PtSeTe in P-3m1, isolated sheet, 1-layer by vdW-DF-C09 -> ionisation energy 5.0 eV
PdAgO2(100) in C2/m, film 17.2 angstroms in thickness by WC -> ionisation energy 4.0 eV
ordered Sc0.25In0.25Al0.5N(11-20) in P3m1, film 5.0 angstroms in thickness by LDA -> ionisation energy 4.9 eV
ordered ZnS0.6Se0.4(100) in Imm2, film 3.9 angstroms in thickness by r2SCAN -> ionisation energy 6.2 eV
zinc telluride(100) in P42/mnm, film 11.1 angstroms in thickness by vdW-DF2 -> ionisation energy 5.5 eV; vs observed: ZnTe (cubic): ionisation energy = 5.76 eV (298 K, photoelectric threshold)
SnPt2Se6, Pb_Sn defect in a sheet, 1 in every 4 substituted by PBEsol -> ionisation energy 5.8 eV
tin(IV) oxide(001) in Fd-3m, film 6.7 angstroms in thickness by PBEsol -> ionisation energy 6.4 eV; vs observed: SnO2 (rutile, P42/mnm): ionisation energy = 8.5 eV
cupric molybdate(110) in Cmcm, film 14.4 angstroms in thickness by HSE06 -> ionisation energy 6.2 eV
Ge2Sb2SeTe4(010) in Cm, film 5.9 angstroms in thickness by PBEsol -> ionisation energy 4.5 eV
RaRhF6(11-20) in R-3m, film 3.8 angstroms in thickness by PBEsol -> ionisation energy 6.5 eV
GeAsSe in C2/m, isolated sheet, 1-layer by r2SCAN+D3(BJ) -> ionisation energy 4.9 eV
BaHfAs2(11-20) in P63/mmc, film 4.0 angstroms in thickness by r2SCAN -> ionisation energy 4.0 eV
Y6NiBr10(001) in P-1, film 8.3 angstroms in thickness by HISS -> ionisation energy 4.3 eV
HgZn2SSe2(010) in Imm2, film 6.1 angstroms in thickness by r2SCAN -> ionisation energy 5.6 eV
RaAgSF(100) in P4/nmm, film 8.6 angstroms in thickness by HSE06 -> ionisation energy 4.6 eV
Rb2KRhF6(110) in Fm-3m, film 9.4 angstroms in thickness by HSE06 -> ionisation energy 6.1 eV
Sn3ZnO4 in Amm2, sheet, 1 layer by HSE06+D3 (remark: doubtful) -> ionisation energy 5.4 eV
discandium trisulfide(10-10) in R-3c, film 7.4 angstroms in thickness by r2SCAN+rVV10 -> ionisation energy 6.6 eV
Ag2HgSiS3Se in Cm, (010) surface, 11.8 Å film by r2SCAN -> ionisation energy 6.1 eV
FrKCl2(11-20) in R-3m, film 7.0 angstroms in thickness by HLE16 -> ionisation energy 6.6 eV
K2Mg2Si2O7(10-10) in P-31m, film 13.2 angstroms in thickness by SOGGA -> ionisation energy 3.9 eV
ordered Mg0.2Cd0.8O, (001)-oriented film, roughly 9 Å in thickness, outermost Cd sites occupied by Ca by HSE12s -> ionisation energy 5.0 eV
Pb4SnS4Te(11-20) in R3m, film 8.5 angstroms in thickness by LDA -> ionisation energy 4.6 eV
CsClF2(010) in Pnnm, film 7.6 angstroms in thickness by LDA -> ionisation energy 7.0 eV